DFT results

Ru5W (P-62m, hexagonal)
functional: r2SCAN+rVV10
volume: 14 A^3/atom

Fe2InNi2 (R-3m, rhombohedral)
functional: SevenNet-0 (machine-learned potential)
volume: 13 A^3/atom

Mg3O4Zn (P-6m2, hexagonal), +1% uniaxial strain along [11-20]
functional: vdW-DF-cx
volume: 11 A^3/atom

orthorhombic N2SiZn (Pna2_1, orthorhombic)
functional: MS1
volume: 10 A^3/atom

SrPdH4 (Immm)
functional: DFT-PBEsol
volume: 12 A^3/atom

BeN2OPb3 (P4/mmm, tetragonal)
functional: MACE-MPA-0 (machine-learned potential)
volume: 17 A^3/atom

HfMgO6Y2 (R-3, rhombohedral)
functional: DFT (r2SCAN)
volume: 12 A^3/atom

SSe3Zn4 (Pmmm, orthorhombic)
functional: DFT-PBEsol
volume: 18 A^3/atom

Al2BOs2Y (P4/mmm, tetragonal)
functional: BLYP
volume: 17 A^3/atom

AlIn2N5Sc2 (R-3m, rhombohedral), at 3 GPa
functional: optB88-vdW
volume: 11 A^3/atom

N2SeZr2 (P6_3/mmc, hexagonal), +0.5% biaxial strain in the (0001) plane
functional: DFT-PBEsol
volume: 15 A^3/atom

NaAlI4 (I-4)
functional: PET-OMat-S (machine-learned potential)
volume: 51 A^3/atom
measured: NaAlI4 (Pnma): volume = 41.29 Å³/atom (diffraction)

Mg5ZnTe6 (P-31m), -1% uniaxial strain along [0001]
functional: hybrid DFT (HSE06)
volume: 26 A^3/atom

Co4HfV3 (Im-3m)
functional: hybrid DFT (HSE06)
volume: 13 A^3/atom

Ir2RuW (Cmcm, orthorhombic)
functional: OFR2
volume: 14 A^3/atom

MgYAlPb2 (P3m1)
functional: N12
volume: 27 A^3/atom

Cu2SiS3 (Cmc21), +2% uniaxial strain along [100]
functional: DFT (LDA)
volume: 17 A^3/atom

Cs2I4Se (I4/mmm, tetragonal), -2.4% biaxial strain in the (001) plane
functional: WC
volume: 48 A^3/atom

Au4CaP2 (R-3m, rhombohedral)
functional: HSE12
volume: 19 A^3/atom

ZrTiAl2 (P4/mmm)
functional: hybrid DFT (HSE06)
volume: 18 A^3/atom

V2W3C2N3 (P-6m2)
functional: OFR2
volume: 10 A^3/atom

K2HfTaO6 (Fm-3m)
functional: DFT (r2SCAN)
volume: 13 A^3/atom

AlBP2 (R3m), +2% uniaxial strain along [0001]
functional: PET-OMat-S (machine-learned potential)
volume: 16 A^3/atom

Be4SSe3 (Amm2, orthorhombic)
functional: hybrid DFT (HSE06)
volume: 17 A^3/atom

CuPS3 (P4_2/mnm, tetragonal), +2.4% uniaxial strain along [001]
functional: r2SCAN+D4
volume: 20 A^3/atom

WC-type SZr (P-6m2, hexagonal)
functional: DFT (LDA)
volume: 17 A^3/atom
measured: SZr (P4/nmm): volume = 19.88 Å³/atom (diffraction)

ClCs (P6_3/mmc, hexagonal)
functional: r2SCAN+D4
volume: 42 A^3/atom
measured: ClCs (Pm-3m): volume = 35.04 Å³/atom (diffraction)

NiCu (Pm-3m)
functional: mBEEF
volume: 11 A^3/atom

CdPbS3Sn (P3m1, trigonal), -1.5% biaxial strain in the (0001) plane
functional: hybrid DFT (HSE06)
volume: 23 A^3/atom

Sn3Pb3S2Se4 (C2)
functional: DFT-PBEsol
volume: 26 A^3/atom

9R-BaO3Ru (R-3m, rhombohedral), +1.6% uniaxial strain along [0001]
functional: PET-MAD-S 1.6 (machine-learned potential)
volume: 14 A^3/atom
measured: unstrained BaO3Ru (R-3m): volume = 13.78 Å³/atom (diffraction)

MoSi2-type AlAu2, -0.8% uniaxial strain along [110]
functional: PET-OMat-S (machine-learned potential)
volume: 17 A^3/atom